HSE06 predicts that LaTaO4 in C2/c, no. 15 has a clamped-ion dielectric permittivity ε(∞) of 4.07, a lowest optical phonon frequency at Γ of 100 cm^-1 and a top of the phonon spectrum at Γ with the LO–TO correction applied of 833 cm^-1. Experimentally, LaTaO4 (monoclinic P21/c) has an electronic permittivity of 4.63 (ceramic, 300 K, infrared reflectivity fit).
HSE06, on the structure from r2SCAN+U gives BaV(PO4)2 in C2/m, no. 12 a clamped-ion dielectric permittivity ε(∞) of 3.28.
HSE06 predicts that MgHfO3 in R3c has a clamped-ion dielectric permittivity ε(∞) of 3.67, a lowest optical phonon frequency at Γ of 160 cm^-1 and a top of the phonon spectrum at Γ with the LO–TO correction applied of 767 cm^-1.
HSE06 predicts that Gd2MgZrO6 in Ibca, no. 73 has a clamped-ion dielectric permittivity ε(∞) of 3.73, a lowest optical phonon frequency at Γ of 79 cm^-1 and a top of the phonon spectrum at Γ with the LO–TO correction applied of 673 cm^-1.
r2SCAN predicts that ScGaO3 in P63cm, no. 185 has a clamped-ion dielectric permittivity ε(∞) of 4.17, a lowest optical phonon frequency at Γ of 115 cm^-1 and a top of the phonon spectrum at Γ with the LO–TO correction applied of 734 cm^-1.
r2SCAN+U predicts that La2MoO6 in I41/acd has a clamped-ion dielectric permittivity ε(∞) of 4.21, a lowest optical phonon frequency at Γ of 50 cm^-1 and a top of the phonon spectrum at Γ with the LO–TO correction applied of 917 cm^-1.
r2SCAN predicts that Ca2HfZrO6 in R3, no. 146 has a clamped-ion dielectric permittivity ε(∞) of 3.76, a lowest optical phonon frequency at Γ of 143 cm^-1 and a top of the phonon spectrum at Γ with the LO–TO correction applied of 685 cm^-1.
r2SCAN gives CaYAlTiO6 in Pc, no. 7 a clamped-ion dielectric permittivity ε(∞) of 4.50, a lowest optical phonon frequency at Γ of 129 cm^-1 and a top of the phonon spectrum at Γ with the LO–TO correction applied of 783 cm^-1.
r2SCANh predicts that Rb4TiO4 in P-1, no. 2 has a clamped-ion dielectric permittivity ε(∞) of 2.73, a lowest optical phonon frequency at Γ of 42 cm^-1 and a top of the phonon spectrum at Γ with the LO–TO correction applied of 749 cm^-1.
HSE06, on the structure from r2SCAN+U gives GaMoO3 in C2/c a clamped-ion dielectric permittivity ε(∞) of 4.12.
HSE06 predicts that MgAl2O4 spinel has a clamped-ion dielectric permittivity ε(∞) of 2.87, a lowest optical phonon frequency at Γ of 267 cm^-1 and a top of the phonon spectrum at Γ with the LO–TO correction applied of 860 cm^-1. In experiments on MgAl2O4 (Fd-3m), the electronic permittivity is 2.77 (300 K, infrared reflectance).
r2SCAN gives NdInO3 in Pnma, no. 62 a clamped-ion dielectric permittivity ε(∞) of 4.40, a lowest optical phonon frequency at Γ of 66 cm^-1 and a top of the phonon spectrum at Γ with the LO–TO correction applied of 625 cm^-1.
r2SCAN predicts that AcTaO4 in C2/c, no. 15 has a clamped-ion dielectric permittivity ε(∞) of 4.07, a lowest optical phonon frequency at Γ of 82 cm^-1 and a top of the phonon spectrum at Γ with the LO–TO correction applied of 817 cm^-1.
HSE06 gives La2O2(SeO4) in C2/c, no. 15 a clamped-ion dielectric permittivity ε(∞) of 3.60, a lowest optical phonon frequency at Γ of 81 cm^-1 and a top of the phonon spectrum at Γ with the LO–TO correction applied of 952 cm^-1.
HSE06 gives Y2Hf2O7 in Ama2, no. 40 a clamped-ion dielectric permittivity ε(∞) of 3.97, a lowest optical phonon frequency at Γ of 79 cm^-1 and a top of the phonon spectrum at Γ with the LO–TO correction applied of 822 cm^-1.
HSE06 gives Ca2LaGa3ZrSi2O14 in C2, no. 5 a clamped-ion dielectric permittivity ε(∞) of 3.21, a lowest optical phonon frequency at Γ of 52 cm^-1 and a top of the phonon spectrum at Γ with the LO–TO correction applied of 1035 cm^-1.